formula  space group  system  method  calculated Eg (direct) [eV]  lab value
cesium hexachlorostannate(10-10)  No. 164  6.2 Å film  PBEsol  2.870  bulk Cs2SnCl6 (Fm-3m): optical gap 4.89 eV (powder, diffuse reflectance)
CsKNa2Te2(10-10)  No. 164  4.6 Å film  r²SCAN  1.321  -